Relaxed structures from a DFT study of interstitial Mg in Bi2Te3 (R-3m)

They can include metastable forms and reference structures, such as a clean host or a free molecule. Learned potentials proposed many of the starting structures, and made any amorphous part.

A periodic cell (Bi20MgTe30, charge +2), relaxed in r2SCAN+rVV10:
51
Lattice="-10.9873 3.8061 0 -2.1975 6.3435 -10.4599 -2.1975 -8.8809 -10.4599" pbc="T T T"
Bi -13.185 -0.026 -18.876
Bi -8.797 -0.048 -18.855
Te -13.238 2.496 -17.154
Te -11.014 -1.307 -17.102
Te -6.642 -1.332 -17.095
Te -13.186 -2.517 -14.295
Te -8.817 -2.499 -14.285
Te -4.398 -2.48 -14.301
Te -11.008 1.296 -14.312
Te -13.161 5.096 -14.283
Te -6.607 1.303 -14.169
Te -8.753 5.108 -14.187
Bi -6.616 -3.78 -12.573
Bi -13.236 -0.003 -12.589
Bi -11.017 -3.799 -12.516
Bi -8.907 -0.016 -12.527
Bi -4.352 -0.001 -12.497
Bi -11.002 3.772 -12.55
Bi -13.117 7.544 -12.484
Bi -6.571 3.804 -12.255
Te -8.796 -5.069 -10.48
Te -4.428 -5.112 -10.512
Te -11.048 -1.267 -10.461
Te -6.641 -1.255 -10.508
Te -13.175 2.527 -10.5
Te -10.952 6.321 -10.475
Te -2.22 6.316 -10.456
Te -8.821 2.524 -10.432
Te -4.37 2.502 -10.426
Te -6.588 6.359 -10.423
Bi -4.437 -2.561 -8.672
Bi -2.27 -6.472 -8.468
Bi -8.881 -2.494 -8.453
Bi -6.656 1.244 -8.436
Bi -10.995 1.276 -8.378
Bi -2.102 1.261 -8.409
Bi -4.396 5.027 -8.36
Bi -8.766 5.055 -8.346
Te -4.401 -0.057 -6.766
Te -2.258 -3.861 -6.744
Te -6.651 -3.819 -6.725
Te -8.834 -0.045 -6.651
Te -6.614 3.727 -6.637
Te -2.197 3.745 -6.646
Te -10.992 3.754 -6.622
Mg -4.41 -2.548 -5.229
Te -2.162 -1.276 -3.751
Te -8.765 2.562 -3.783
Te -4.372 2.581 -3.842
Bi -2.218 1.295 -2.082
Bi -6.547 1.376 -2.014

A periodic cell (Bi20MgTe30), relaxed in r2SCAN+rVV10:
51
Lattice="-10.9873 3.8061 0 -2.1975 6.3435 -10.4599 -2.1975 -8.8809 -10.4599" pbc="T T T"
Bi -13.159 -0.01 -18.894
Bi -8.781 -0.039 -18.833
Te -13.227 2.52 -17.154
Te -11 -1.293 -17.124
Te -6.633 -1.311 -17.106
Te -13.169 -2.507 -14.259
Te -8.804 -2.505 -14.277
Te -4.384 -2.485 -14.296
Te -10.987 1.322 -14.285
Te -13.154 5.095 -14.273
Te -8.749 5.125 -14.209
Te -6.599 1.274 -14.137
Bi -6.598 -3.76 -12.576
Bi -13.216 0.018 -12.565
Bi -11.007 -3.795 -12.493
Bi -8.891 -0.017 -12.506
Bi -4.369 0.023 -12.487
Bi -11.004 3.796 -12.539
Bi -13.122 7.571 -12.512
Bi -6.573 3.849 -12.258
Te -4.423 -5.119 -10.518
Te -8.779 -5.043 -10.472
Te -11.043 -1.275 -10.451
Te -6.622 -1.245 -10.483
Te -13.161 2.541 -10.48
Te -2.203 6.313 -10.459
Te -10.927 6.353 -10.474
Te -8.807 2.537 -10.445
Te -4.358 2.515 -10.443
Te -6.56 6.389 -10.406
Bi -4.408 -2.576 -8.669
Bi -2.255 -6.438 -8.45
Bi -8.846 -2.496 -8.42
Bi -6.611 1.245 -8.44
Bi -10.963 1.28 -8.384
Bi -2.089 1.286 -8.42
Bi -8.753 5.061 -8.359
Bi -4.383 5.03 -8.35
Te -4.38 -0.002 -6.788
Te -2.231 -3.858 -6.718
Te -6.605 -3.748 -6.668
Te -8.811 -0.023 -6.653
Te -10.979 3.755 -6.638
Te -6.597 3.756 -6.631
Te -2.174 3.774 -6.649
Mg -4.389 -2.54 -5.236
Te -2.18 -1.324 -3.797
Te -8.742 2.558 -3.777
Te -4.348 2.581 -3.817
Bi -2.201 1.31 -2.09
Bi -6.532 1.361 -2.019

A periodic cell (Bi20MgTe30, charge +2), relaxed in r2SCAN+rVV10 with forces of up to 0.27 eV/Å left:
51
Lattice="-10.9873 3.8061 0 -2.1975 6.3435 -10.4599 -2.1975 -8.8809 -10.4599" pbc="T T T"
Bi -8.751 -0.061 -18.793
Bi -13.122 -0.033 -18.798
Te -10.979 -1.358 -17.073
Te -6.562 -1.348 -17.077
Te -13.176 2.48 -17.08
Te -8.813 2.455 -17.065
Te -8.74 -2.505 -14.27
Te -4.354 -2.52 -14.277
Te -6.564 1.318 -14.262
Te -13.175 5.091 -14.264
Te -13.118 -2.519 -14.216
Te -10.979 1.301 -14.246
Te -8.77 5.072 -14.139
Bi -4.417 -0.013 -12.557
Bi -6.564 -3.788 -12.529
Bi -13.178 -0.004 -12.49
Bi -8.78 0.016 -12.536
Bi -11.069 3.787 -12.475
Bi -13.158 7.572 -12.506
Bi -10.906 -3.703 -12.434
Bi -6.506 3.794 -12.448
Te -6.592 -1.328 -10.482
Te -8.806 2.535 -10.474
Te -4.355 2.511 -10.461
Te -8.74 -5.076 -10.414
Te -4.385 -5.107 -10.425
Te -10.964 -1.28 -10.448
Te -2.232 -1.278 -10.42
Te -10.98 6.318 -10.401
Te -6.53 6.3 -10.403
Te -13.126 10.12 -10.442
Bi -6.6 1.224 -8.633
Bi -2.169 -6.378 -8.384
Bi -4.438 -2.665 -8.414
Bi -8.761 -2.609 -8.373
Bi -11.062 1.312 -8.425
Bi -2.16 1.271 -8.36
Bi -8.811 5.039 -8.404
Bi -4.268 5.051 -8.377
Te -2.219 -3.859 -6.653
Te -4.425 -0.061 -6.713
Te -8.84 -0.044 -6.708
Te -6.57 3.718 -6.735
Te -10.999 3.755 -6.622
Te -2.156 3.752 -6.604
Mg -6.685 1.166 -5.179
Te -2.139 -1.26 -3.781
Te -4.329 2.519 -3.733
Te -8.732 2.561 -3.71
Bi -2.095 1.209 -2
Bi -6.519 1.262 -1.786

A periodic cell (Bi38MgTe57, charge +2), relaxed in r2SCAN+rVV10:
96
Lattice="-4.3949 10.1496 -10.4599 -15.3822 3.8061 0 -4.3949 12.687 10.4599" pbc="T T T"
Te -4.399 10.142 -10.448
Bi -6.571 8.885 -8.358
Bi -17.585 12.68 -8.415
Bi -13.19 12.663 -8.406
Bi -8.787 12.715 -8.358
Te -4.376 7.599 -6.672
Te -15.386 11.417 -6.689
Te -10.989 11.432 -6.666
Te -6.576 11.44 -6.675
Te -17.571 15.232 -6.716
Te -13.195 15.215 -6.704
Te -8.812 15.263 -6.7
Te -11.003 6.32 -3.781
Te -6.588 6.33 -3.789
Te -17.574 10.149 -3.768
Te -13.202 10.161 -3.786
Te -8.795 10.151 -3.796
Te -4.394 10.15 -3.798
Te -15.408 13.99 -3.773
Te -10.987 13.991 -3.771
Te -6.589 13.974 -3.794
Te -17.576 17.781 -3.786
Te -13.169 17.794 -3.665
Te -8.767 17.757 -3.747
Bi -8.792 5.047 -2.1
Bi -11.008 8.875 -2.099
Bi -6.596 8.873 -2.094
Bi -17.61 12.689 -2.064
Bi -13.215 12.723 -2.099
Bi -8.792 12.695 -2.092
Bi -19.777 16.505 -2.106
Bi -13.19 5.065 -2.029
Bi -4.387 5.096 -2.05
Bi -15.375 8.886 -2.042
Bi -15.443 16.514 -2.028
Bi -10.9 16.485 -1.983
Bi -6.576 16.486 -2.037
Bi -17.598 20.268 -1.996
Bi -8.726 20.256 -1.983
Bi -13.158 20.298 -1.739
Te -8.795 7.584 -0.059
Te -11.016 11.434 -0.06
Te -6.572 11.436 -0.052
Te -10.98 3.797 0.005
Te -6.593 3.806 0.002
Te -2.203 3.813 -0.001
Te -13.179 7.616 -0.01
Te -4.407 7.626 -0.013
Te -15.389 11.432 -0.011
Te -17.589 15.238 -0.008
Te -13.199 15.237 0.001
Te -8.777 15.211 0.003
Te -19.766 19.015 0.011
Te -21.964 22.825 0.01
Te -17.565 22.821 0.015
Te -15.403 19.013 0.056
Te -10.956 19.012 0.062
Te -13.178 22.864 0.061
Bi -8.815 10.149 1.744
Bi -15.377 6.349 2.03
Bi -10.979 6.278 1.991
Bi -6.639 6.296 1.999
Bi -17.601 10.178 2.035
Bi -13.247 10.19 1.985
Bi -4.376 10.18 1.998
Bi -6.531 13.937 2.032
Bi -15.397 13.962 2.04
Bi -11.074 13.962 1.986
Bi -17.579 17.748 2.109
Bi -8.756 17.725 2.101
Bi -13.181 17.753 2.095
Bi -19.746 21.565 2.066
Bi -15.378 21.576 2.098
Te -15.39 8.902 3.737
Te -10.966 8.902 3.662
Te -6.623 8.891 3.669
Te -8.805 12.655 3.669
Te -17.602 12.7 3.753
Te -13.207 12.688 3.751
Te -19.78 16.475 3.79
Te -15.382 16.473 3.797
Te -10.983 16.457 3.772
Te -6.564 16.46 3.778
Te -17.581 20.298 3.8
Te -13.18 20.297 3.799
Mg -8.79 10.149 5.234
Te -15.359 11.403 6.709
Te -17.572 15.2 6.724
Te -13.158 15.186 6.7
Te -8.778 15.231 6.709
Te -19.785 19.022 6.717
Te -10.955 11.407 6.796
Te -6.613 11.395 6.803
Bi -15.356 13.926 8.425
Bi -10.939 14.003 8.465
Bi -6.597 14.02 8.473

A periodic cell (Bi38MgTe57, charge +2), relaxed in r2SCAN+rVV10 with forces of up to 0.12 eV/Å left:
96
Lattice="-4.3949 10.1496 -10.4599 -15.3822 3.8061 0 -4.3949 12.687 10.4599" pbc="T T T"
Bi -17.559 12.679 -8.42
Bi -13.19 12.683 -8.388
Bi -8.776 12.684 -8.381
Te -4.36 7.565 -6.725
Te -15.381 11.404 -6.706
Te -10.98 11.404 -6.707
Te -6.571 11.392 -6.713
Te -17.582 15.212 -6.733
Te -13.187 15.223 -6.715
Te -8.773 15.237 -6.721
Te -13.211 10.135 -3.753
Te -8.793 10.146 -3.76
Te -15.41 13.976 -3.759
Te -11.003 13.963 -3.762
Te -6.603 13.968 -3.77
Te -8.794 17.791 -3.76
Te -10.971 6.308 -3.727
Te -6.589 6.361 -3.72
Te -17.594 10.149 -3.717
Te -4.399 10.159 -3.741
Te -17.621 17.804 -3.743
Te -13.192 17.805 -3.738
Bi -10.988 8.859 -2.092
Bi -13.206 12.686 -2.087
Bi -8.791 12.684 -2.085
Bi -19.809 16.501 -2.057
Bi -15.413 16.531 -2.091
Bi -10.985 16.504 -2.081
Bi -6.591 16.512 -2.092
Bi -13.159 5.053 -2.022
Bi -8.737 5.135 -1.98
Bi -4.393 5.129 -1.992
Bi -15.382 8.879 -2.022
Bi -6.581 8.909 -2.041
Bi -17.57 12.696 -2.038
Bi -17.636 20.316 -2.011
Bi -13.084 20.291 -1.967
Bi -8.768 20.3 -2.027
Te -11.001 11.381 -0.073
Te -13.227 15.242 -0.074
Te -8.771 15.238 -0.053
Te -10.973 3.786 0.002
Te -2.206 3.796 0.002
Te -13.182 7.604 -0.003
Te -8.793 7.612 -0.006
Te -4.404 7.61 -0.014
Te -15.382 11.423 -0.018
Te -6.616 11.43 -0.014
Te -17.597 15.236 -0.023
Te -19.8 19.044 -0.012
Te -15.398 19.041 -0.012
Te -10.972 19.011 0.004
Te -21.964 22.818 0.004
Te -17.602 22.816 0.045
Te -8.783 22.822 0.007
Te -6.585 3.839 0.062
Te -13.146 22.815 0.063
Bi -11.02 13.948 1.718
Bi -15.4 6.326 2.023
Bi -11.003 6.31 2.028
Bi -17.588 10.145 2.006
Bi -13.193 10.076 1.968
Bi -8.852 10.103 1.983
Bi -4.429 10.157 2.006
Bi -15.46 13.992 1.959
Bi -6.586 13.973 1.989
Bi -8.735 17.732 2.013
Bi -17.604 17.76 2.015
Bi -13.277 17.756 1.971
Bi -6.599 6.366 2.08
Bi -19.783 21.548 2.08
Bi -15.389 21.548 2.068
Bi -10.959 21.524 2.082
Te -13.169 12.704 3.616
Te -8.851 12.692 3.634
Te -11.011 16.429 3.623
Te -15.377 8.873 3.701
Te -11 8.856 3.71
Te -6.619 8.911 3.718
Te -17.59 12.694 3.691
Te -19.795 16.488 3.705
Te -15.41 16.488 3.708
Te -6.587 16.465 3.749
Te -13.182 20.251 3.728
Te -17.581 20.268 3.75
Mg -11.056 13.911 5.238
Te -15.389 11.435 6.704
Te -6.572 11.416 6.744
Te -17.564 15.217 6.739
Te -10.968 11.465 6.838
Te -13.138 15.218 6.828
Te -8.827 15.195 6.811
Te -19.772 19.016 6.752
Bi -15.394 13.927 8.464
Bi -6.533 13.924 8.475
Bi -10.949 13.964 8.737

A periodic cell (Bi20MgTe30, charge +2), relaxed in HSE06:
51
Lattice="-10.9873 3.8061 0 -2.1975 6.3435 -10.4599 -2.1975 -8.8809 -10.4599" pbc="T T T"
Bi -13.181 -0.031 -18.878
Bi -8.791 -0.051 -18.85
Te -13.235 2.488 -17.178
Te -11.009 -1.312 -17.122
Te -6.635 -1.342 -17.123
Te -13.191 -2.516 -14.273
Te -8.82 -2.495 -14.266
Te -4.395 -2.476 -14.272
Te -11.008 1.296 -14.285
Te -13.153 5.095 -14.254
Te -8.753 5.096 -14.166
Te -6.61 1.31 -14.142
Bi -6.62 -3.773 -12.572
Bi -13.234 -0.002 -12.588
Bi -11.018 -3.796 -12.516
Bi -8.909 -0.016 -12.527
Bi -4.351 0.006 -12.498
Bi -11.002 3.77 -12.549
Bi -13.117 7.544 -12.484
Bi -6.573 3.808 -12.251
Te -8.796 -5.075 -10.481
Te -4.425 -5.109 -10.511
Te -11.039 -1.266 -10.459
Te -6.634 -1.256 -10.506
Te -13.182 2.53 -10.501
Te -10.961 6.319 -10.476
Te -2.219 6.323 -10.455
Te -8.816 2.523 -10.433
Te -4.377 2.504 -10.427
Te -6.589 6.358 -10.424
Bi -4.437 -2.563 -8.678
Bi -2.266 -6.476 -8.466
Bi -8.882 -2.493 -8.453
Bi -6.658 1.239 -8.434
Bi -10.996 1.282 -8.38
Bi -2.101 1.259 -8.408
Bi -4.394 5.02 -8.362
Bi -8.765 5.054 -8.349
Te -2.261 -3.851 -6.769
Te -4.4 -0.062 -6.791
Te -6.644 -3.815 -6.748
Te -8.845 -0.043 -6.678
Te -6.617 3.726 -6.661
Te -2.194 3.742 -6.67
Te -10.99 3.759 -6.647
Mg -4.409 -2.548 -5.231
Te -8.765 2.564 -3.758
Te -4.379 2.591 -3.813
Te -2.17 -1.281 -3.727
Bi -2.224 1.297 -2.086
Bi -6.549 1.377 -2.013

A periodic cell (Bi20MgTe30, charge +1, net moment 1 μB), relaxed in HSE06:
51
Lattice="-10.9873 3.8061 0 -2.1975 6.3435 -10.4599 -2.1975 -8.8809 -10.4599" pbc="T T T"
Bi -13.177 -0.028 -18.89
Bi -8.791 -0.054 -18.846
Te -13.242 2.497 -17.184
Te -11.01 -1.311 -17.141
Te -6.641 -1.335 -17.131
Te -13.188 -2.516 -14.256
Te -8.823 -2.502 -14.259
Te -4.401 -2.484 -14.272
Te -11.013 1.303 -14.272
Te -13.16 5.091 -14.249
Te -8.757 5.099 -14.172
Te -6.614 1.289 -14.131
Bi -6.618 -3.769 -12.574
Bi -13.238 0.002 -12.577
Bi -11.022 -3.8 -12.504
Bi -8.911 -0.021 -12.518
Bi -4.368 0.012 -12.492
Bi -11.013 3.775 -12.542
Bi -13.125 7.554 -12.491
Bi -6.581 3.815 -12.25
Te -8.796 -5.067 -10.48
Te -4.434 -5.115 -10.515
Te -11.05 -1.274 -10.46
Te -6.637 -1.255 -10.498
Te -13.183 2.53 -10.495
Te -10.95 6.327 -10.475
Te -2.218 6.315 -10.456
Te -8.816 2.522 -10.439
Te -4.375 2.502 -10.436
Te -6.579 6.363 -10.42
Bi -4.43 -2.569 -8.68
Bi -2.27 -6.461 -8.465
Bi -8.875 -2.503 -8.444
Bi -6.641 1.234 -8.439
Bi -10.987 1.277 -8.388
Bi -2.1 1.266 -8.417
Bi -4.394 5.017 -8.36
Bi -8.762 5.05 -8.358
Te -2.257 -3.854 -6.762
Te -4.396 -0.044 -6.802
Te -6.629 -3.79 -6.732
Te -8.839 -0.039 -6.685
Te -6.611 3.733 -6.662
Te -2.191 3.749 -6.676
Te -10.986 3.751 -6.661
Mg -4.409 -2.549 -5.232
Te -8.761 2.555 -3.751
Te -4.372 2.582 -3.804
Te -2.185 -1.307 -3.743
Bi -2.221 1.301 -2.09
Bi -6.545 1.364 -2.012

A periodic cell (Bi20MgTe30), relaxed in HSE06:
51
Lattice="-10.9873 3.8061 0 -2.1975 6.3435 -10.4599 -2.1975 -8.8809 -10.4599" pbc="T T T"
Bi -13.159 -0.014 -18.899
Bi -8.777 -0.037 -18.83
Te -10.991 -1.305 -17.161
Te -13.229 2.515 -17.184
Te -6.631 -1.32 -17.142
Te -8.807 -2.498 -14.251
Te -4.383 -2.485 -14.263
Te -13.176 -2.499 -14.225
Te -10.993 1.322 -14.25
Te -13.146 5.099 -14.244
Te -8.744 5.115 -14.18
Te -6.602 1.286 -14.104
Bi -6.602 -3.751 -12.574
Bi -13.22 0.023 -12.556
Bi -11.009 -3.791 -12.487
Bi -8.892 -0.013 -12.505
Bi -4.367 0.034 -12.488
Bi -11.004 3.793 -12.537
Bi -13.124 7.574 -12.509
Bi -6.571 3.858 -12.245
Te -4.421 -5.124 -10.525
Te -8.78 -5.048 -10.472
Te -11.035 -1.275 -10.452
Te -6.616 -1.24 -10.483
Te -13.168 2.544 -10.48
Te -2.201 6.317 -10.456
Te -10.933 6.352 -10.475
Te -8.8 2.532 -10.445
Te -4.363 2.511 -10.442
Te -6.561 6.395 -10.4
Bi -4.408 -2.588 -8.681
Bi -2.252 -6.438 -8.455
Bi -8.846 -2.5 -8.421
Bi -6.612 1.238 -8.438
Bi -10.964 1.283 -8.388
Bi -2.09 1.283 -8.421
Bi -4.38 5.022 -8.353
Bi -8.75 5.052 -8.368
Te -4.38 -0.015 -6.82
Te -2.235 -3.849 -6.746
Te -6.598 -3.734 -6.692
Te -8.821 -0.024 -6.685
Te -10.977 3.754 -6.675
Te -6.596 3.757 -6.663
Te -2.176 3.769 -6.675
Mg -4.388 -2.54 -5.235
Te -2.187 -1.338 -3.773
Te -4.35 2.591 -3.785
Te -8.74 2.56 -3.743
Bi -2.204 1.309 -2.094
Bi -6.532 1.363 -2.014

A periodic cell (Bi20MgTe30, charge +2), relaxed in DD-RSH-CAM:
51
Lattice="-10.9873 3.8061 0 -2.1975 6.3435 -10.4599 -2.1975 -8.8809 -10.4599" pbc="T T T"
Bi -13.182 -0.032 -18.869
Bi -8.793 -0.05 -18.842
Te -13.237 2.485 -17.151
Te -11.011 -1.315 -17.094
Te -6.639 -1.344 -17.096
Te -13.188 -2.514 -14.3
Te -8.817 -2.491 -14.294
Te -4.394 -2.472 -14.3
Te -11.005 1.302 -14.313
Te -13.153 5.099 -14.282
Te -6.609 1.305 -14.165
Te -8.758 5.105 -14.191
Bi -6.618 -3.774 -12.583
Bi -13.232 -0.001 -12.598
Bi -11.003 3.771 -12.558
Bi -11.016 -3.796 -12.525
Bi -8.909 -0.015 -12.536
Bi -4.35 0.005 -12.506
Bi -13.116 7.544 -12.493
Bi -6.572 3.809 -12.263
Te -8.796 -5.072 -10.481
Te -4.425 -5.109 -10.512
Te -11.044 -1.267 -10.459
Te -6.636 -1.257 -10.507
Te -13.18 2.528 -10.499
Te -10.956 6.32 -10.476
Te -2.219 6.32 -10.455
Te -8.818 2.525 -10.434
Te -4.374 2.503 -10.427
Te -6.589 6.357 -10.424
Bi -4.439 -2.564 -8.665
Bi -2.268 -6.475 -8.457
Bi -8.883 -2.492 -8.444
Bi -6.66 1.24 -8.427
Bi -10.995 1.28 -8.371
Bi -2.101 1.26 -8.399
Bi -4.397 5.021 -8.351
Bi -8.767 5.054 -8.339
Te -4.402 -0.058 -6.768
Te -2.256 -3.859 -6.743
Te -6.656 -3.822 -6.721
Te -8.844 -0.048 -6.65
Te -6.62 3.72 -6.633
Te -2.197 3.739 -6.643
Te -10.992 3.753 -6.619
Mg -4.41 -2.548 -5.231
Te -2.159 -1.275 -3.754
Te -8.762 2.568 -3.785
Te -4.376 2.592 -3.841
Bi -2.222 1.296 -2.094
Bi -6.547 1.377 -2.021

A periodic cell (Bi20MgTe30, charge +1, net moment 1 μB), relaxed in DD-RSH-CAM:
51
Lattice="-10.9873 3.8061 0 -2.1975 6.3435 -10.4599 -2.1975 -8.8809 -10.4599" pbc="T T T"
Bi -13.178 -0.029 -18.88
Bi -8.794 -0.052 -18.839
Te -13.243 2.493 -17.155
Te -11.013 -1.314 -17.111
Te -6.644 -1.337 -17.102
Te -13.184 -2.514 -14.285
Te -8.821 -2.499 -14.29
Te -4.401 -2.479 -14.306
Te -11.01 1.31 -14.303
Te -13.16 5.094 -14.278
Te -6.61 1.284 -14.154
Te -8.762 5.109 -14.202
Bi -6.616 -3.77 -12.585
Bi -13.236 0.003 -12.59
Bi -11.012 3.779 -12.552
Bi -11.02 -3.798 -12.513
Bi -8.911 -0.022 -12.528
Bi -4.366 0.01 -12.499
Bi -13.123 7.555 -12.5
Bi -6.579 3.816 -12.264
Te -8.796 -5.064 -10.48
Te -4.434 -5.115 -10.517
Te -11.055 -1.275 -10.461
Te -6.64 -1.256 -10.498
Te -13.18 2.528 -10.492
Te -10.945 6.328 -10.474
Te -2.217 6.312 -10.455
Te -8.818 2.525 -10.441
Te -4.373 2.502 -10.435
Te -6.579 6.362 -10.419
Bi -4.432 -2.571 -8.666
Bi -2.271 -6.459 -8.456
Bi -8.877 -2.503 -8.435
Bi -6.644 1.235 -8.433
Bi -10.987 1.273 -8.378
Bi -2.1 1.268 -8.408
Bi -8.764 5.05 -8.346
Bi -4.398 5.017 -8.349
Te -4.399 -0.039 -6.779
Te -2.252 -3.862 -6.732
Te -6.641 -3.798 -6.701
Te -8.839 -0.043 -6.656
Te -10.989 3.744 -6.63
Te -6.612 3.726 -6.629
Te -2.193 3.747 -6.645
Mg -4.41 -2.549 -5.232
Te -2.174 -1.299 -3.775
Te -8.758 2.56 -3.779
Te -4.369 2.583 -3.834
Bi -2.219 1.299 -2.097
Bi -6.544 1.363 -2.022

A periodic cell (Bi20MgTe30), relaxed in DD-RSH-CAM:
51
Lattice="-10.9873 3.8061 0 -2.1975 6.3435 -10.4599 -2.1975 -8.8809 -10.4599" pbc="T T T"
Bi -13.159 -0.016 -18.89
Bi -8.78 -0.034 -18.824
Te -13.231 2.51 -17.155
Te -10.994 -1.306 -17.131
Te -6.634 -1.321 -17.112
Te -13.173 -2.498 -14.255
Te -8.805 -2.496 -14.285
Te -4.384 -2.48 -14.3
Te -10.988 1.329 -14.281
Te -13.145 5.103 -14.273
Te -8.747 5.125 -14.212
Te -6.597 1.282 -14.127
Bi -6.6 -3.753 -12.586
Bi -13.217 0.023 -12.57
Bi -11.007 -3.789 -12.496
Bi -8.891 -0.016 -12.515
Bi -4.364 0.03 -12.496
Bi -11.001 3.798 -12.548
Bi -13.122 7.575 -12.517
Bi -6.569 3.861 -12.259
Te -4.421 -5.124 -10.527
Te -8.781 -5.045 -10.473
Te -11.039 -1.276 -10.453
Te -6.618 -1.241 -10.483
Te -13.165 2.541 -10.477
Te -2.2 6.315 -10.455
Te -10.929 6.353 -10.473
Te -8.803 2.535 -10.448
Te -4.362 2.512 -10.442
Te -6.562 6.395 -10.398
Bi -4.411 -2.59 -8.667
Bi -2.253 -6.435 -8.445
Bi -8.848 -2.501 -8.413
Bi -6.616 1.241 -8.431
Bi -10.965 1.278 -8.377
Bi -2.091 1.287 -8.411
Bi -8.752 5.052 -8.354
Bi -4.383 5.023 -8.341
Te -4.384 -0.012 -6.798
Te -2.231 -3.858 -6.714
Te -6.609 -3.744 -6.657
Te -8.821 -0.028 -6.656
Te -10.982 3.748 -6.643
Te -6.596 3.752 -6.625
Te -2.177 3.768 -6.642
Mg -4.389 -2.54 -5.235
Te -2.176 -1.329 -3.808
Te -8.737 2.566 -3.772
Te -4.347 2.592 -3.815
Bi -2.202 1.306 -2.1
Bi -6.531 1.36 -2.024
